Computed values

compound & space group & system & method & remark & result & observed \\
\hline
Sb₂SrZn₂ & P-3m1, #164 & biaxial ε∥ = +3%, (0001) plane & PBEsol & doubtful & density of electronic states g(E) within roughly 0.2 eV on either side of the Fermi level 0.073 states/eV per atom & - \\
gallium monoarsenide & - & at 4 GPa & PET-OMAD-S (machine-learned potential) & - & longitudinal acoustic velocity (polycrystalline average) 4.908 km s⁻¹; vt (polycrystal) 2.629 km s⁻¹; Debye temperature derived from elastic moduli 314.3 K & GaAs (F-43m) at ambient pressure: longitudinal speed of sound 5.24 km/s, transverse speed of sound 3.35 km/s (single crystal, 300 K, piezoelectrically active shear mode), Debye temperature 344 K (0 K) \\
hcp hafnium metal & P6₃/mmc, #194 & at 1.5 GPa & PBE & without LO-TO splitting & highest Γ-point phonon frequency 102 1/cm & - \\
Hg₂La & P6/mmm, #191 & - & PBEsol & - & D_calc 11.86 g/cm3; average nearest-neighbor distance ⟨dNN⟩ 3.054 Å; a 5.011 Å; c lattice constant 3.476 Å; ⟨d⟩ from the La site to its 14 NNs 3.390 Å & a = 4.956, c = 3.637 Å (C32) \\
Li2CaGeO4 & I-42m & +4.5% biaxial strain in the (001) plane & GW (G₀W₀@PBE) & - & calculated minimum direct band gap 6.401 eV & - \\
C₃Ti₂Zr & Immm, #71 & - & PBEsol & - & D_calc 5.660 g/cm3; average nearest-neighbor distance ⟨dNN⟩ 2.178 Å; a 3.134 Å; cell parameter along the b axis 4.447 Å; c lattice constant 9.389 Å; ⟨d⟩ from the Ti site to its 6 NNs 2.199 Å & - \\
CaCuS2 & P4/mmm & - & revPBE & doubtful & density of electronic states g(E) within roughly 0.2 eV on either side of the Fermi level 0.272 states/eV per atom & - \\
B2 ruthenium monoaluminide & Pm-3m, #221 & biaxial ε∥ = -1%, (001) plane & PBEsol & - & resistivity ρ at 300 K 6.5 μΩ-cm & unstrained RuAl (Pm-3m): resistivity 14.3 μΩ cm (polycrystal, 300 K, van der Pauw) \\
sulvanite copper niobium selenide & - & - & PBEsol & - & directional harmonic mean hole mass ⟨1/mh*⟩⁻¹ 0.581 m0 & - \\
Ta2NbN3 & R32 & +1.2% biaxial strain in the (0001) plane & r²SCAN & - & cell volume per atom 11.0 Å³/atom & - \\
δ′-niobium(III) nitride & P6₃/mmc, #194 & biaxial ε∥ = -1%, (0001) plane & PBEsol & - & lowest zone-centre optic mode frequency (negative when imaginary) 186.9 1/cm; phonon-limited in-plane resistivity ρab at 300 K 15.79 μΩ-cm; phonon-limited resistivity along the c axis at 300 K 12.94 μΩ-cm; electron-phonon coupling constant λ 0.176; mean free path of electrons at 300 K 16.32 nm & unstrained NbN (Fm-3m): electron–phonon coupling constant 0.906 (by McMillan's formula); unstrained NbN (fcc, Fm-3m): resistivity 78 μΩ cm \\
alpha-Sn & Fd-3m & +3% biaxial strain in the (001) plane & PBE & - & density of electronic states g(E) within roughly 0.2 eV on either side of the Fermi level 0.115 states/eV per atom; strain energy 10.24 meV atom⁻¹; avg. in-plane stress (+ = tension) 1.463 GPa & - \\
hexagonal gallium monophosphide & - & - & PBEsol & - & electron effective mass m* 0.18 m0 & GaP (F-43m): electron mass 0.25 m_e (n-type, cyclotron mass, B along [100], pulsed-field cyclotron resonance) \\
aluminium antimonide & - & +1.5% [111] uniaxial strain & HSE06@PBE & - & calculated Eg 1.67 eV & unstrained AlSb (F-43m): band gap 1.65 eV (indirect) \\
MoSi₄W & Cmmm, #65 & - & r²SCAN & - & cell volume per atom 13.4 Å³/atom & - \\
AsBGaSb & R3m, #160 & - & SCAN & - & electron effective mass m* 0.30 m0 & - \\